Q: What does PET-OMat-S (machine-learned potential) give for AlB2-type hafnium diboride [P6/mmm]?
A: The atomic volume is 10.0 Å³/atom.
As measured, HfB2 (P6/mmm) has a volume of 9.90 Å³/atom (diffraction).